DFT results

At the r²SCAN+rVV10 level, NaAuTe₂ (sodium gold telluride) in P2₁/c, #14 shows a cell volume per atom of 29.9 A^3/atom.
At the r2SCAN level, TbCd in Pm-3m shows a cell volume per atom of 26.1 A^3/atom. In experiments on it, the volume is 26.03 Å³/atom (diffraction).
According to r2SCAN, HoBiTe₃ (holmium bismuth telluride) in R3c, #161 has a cell volume per atom of 36.7 A^3/atom.
At the r2SCAN level, Ca2ReH6 in Fm-3m shows a cell volume per atom of 10.9 A^3/atom.
According to r2SCAN, Rb₂NaGaF₆ (rubidium sodium gallium fluoride) in Fm3̄m, #225 has a cell volume per atom of 14.7 A^3/atom.
At the r2SCAN level, BaTaNbO₆ (barium tantalum niobium oxide) in P3c1, #158 shows a cell volume per atom of 15.6 A^3/atom.
At the PBE level, Y₃GaGe₂ (yttrium gallium germanide) in Cmcm, #63 shows a cell volume per atom of 23.3 A^3/atom.
According to PBEsol, the Sc-Mg-Cu compound ScMgCu₂ in Fm3̄m, #225 has a cell volume per atom of 15.7 A^3/atom.
At the r2SCAN level, BaPdAs2 in Cmcm shows a cell volume per atom of 23.6 A^3/atom.
According to r²SCAN+rVV10, KBaCu₄As₄ (potassium barium copper arsenide) in Cmmm, #65 has a cell volume per atom of 19.2 A^3/atom.
According to r2SCAN, OsPd₆Pt₉P₂ (osmium palladium platinum phosphide) in C2/m, #12 has a cell volume per atom of 14.9 A^3/atom.
At the r2SCAN level, Rb₃TbF₆ (rubidium terbium fluoride) in P2₁/c, #14 shows a cell volume per atom of 20.9 A^3/atom.
According to r2SCAN, ordered Ba₀.₂₅Sr₀.₅Ca₀.₂₅ in F4̄3m, #216 has a cell volume per atom of 54.5 A^3/atom.
According to r2SCAN, NaZrSe2 in R-3m has a cell volume per atom of 22.6 A^3/atom.
According to r²SCAN+rVV10, the K-Ba-Hg-Bi compound K₂BaHgBi₂ in Pmc2₁, #26 has a cell volume per atom of 36.9 A^3/atom.
At the r2SCAN level, TiLi₃SbO₆ in C2, #5 shows a cell volume per atom of 10.3 A^3/atom.
According to r2SCAN, NaAgRh₂O₄ (sodium silver rhodium oxide) in P2/m, #10 has a cell volume per atom of 11.4 A^3/atom.
According to r2SCAN, Hf(CN₂)₂ (hafnium carbodiimide) in Pbcn, #60 has a cell volume per atom of 16.1 A^3/atom.
At the r²SCAN+rVV10 level, rock salt lanthanum phosphide shows a cell volume per atom of 27.7 A^3/atom. In the lab, LaP (Fm-3m) shows a volume of 27.34 Å³/atom (diffraction).
At the r²SCAN+rVV10 level, ScTaS₄ (scandium tantalum sulfide) in P2/c, #13 shows a cell volume per atom of 21.3 A^3/atom.
According to r2SCAN, Sr2CuWO6 in I4/m has a cell volume per atom of 12.4 A^3/atom. In the lab, Sr2CuWO6 (I4/m) shows a volume of 12.40 Å³/atom (diffraction).
At the r2SCAN level, Li2ZrN2 in P-3m1 shows a cell volume per atom of 10.1 A^3/atom.
According to r²SCAN+rVV10, NaAgN₂O₆ in R3̄, #148 has a cell volume per atom of 12.2 A^3/atom.
At the r2SCAN level, Sc₂B₂S in R3̄m, #166 shows a cell volume per atom of 12.9 A^3/atom.